Simulation summary

Ag4 O4 V1 [I-4] | r²SCAN | E_f -1.09 eV per atom
2H-tungsten diselenide | r2SCAN+rVV10 | E_f -0.61 eV per atom [experiment: formation enthalpy = -185.3 kJ/mol (298 K)]
Cu3 Ga8 Ni2 [R-3m] | r²SCAN | E_f -0.22 eV per atom
Cu7 Si2 [P-3m1] | r²SCAN | E_f -0.02 eV per atom
La2SnAs [Cmcm] | r²SCAN | E_f -1.36 eV per atom
N3 Sc2 Zr1 [Immm] | r²SCAN | E_f -2.15 eV per atom
Ca1 O6 Sc4 [Cmcm] | r2SCAN+rVV10 | E_f -3.54 eV per atom
As2 S1 Sc5 [Pnma] | r2SCAN+rVV10 | E_f -1.38 eV per atom
Al1 C2 Nb5 [Immm] | r²SCAN | E_f -0.35 eV per atom
Ca3Zn3Ga8 [Immm] | r²SCAN | E_f -0.41 eV per atom
Ga3 Nb5 [I4/mcm] | revTPSS | E_f -0.42 eV per atom [experiment: formation enthalpy = -212 kJ/mol, or -0.2747 eV/atom (powder, high-temperature direct synthesis calorimetry)]
Ga1 Ir6 O36 Y17 [P1] | r2SCANh | E_f -3.00 eV per atom
S31 Zn32 [R3m], no spin | r²SCAN | E_f -0.93 eV per atom
Ba1 C2 O6 Zn1 [R3] | r²SCAN | E_f -1.99 eV per atom
Ag4 As2 Ba1 [R-3m] | r²SCAN | E_f -0.40 eV per atom
O1 Zr6 [P222₁] | r²SCAN | E_f -0.85 eV per atom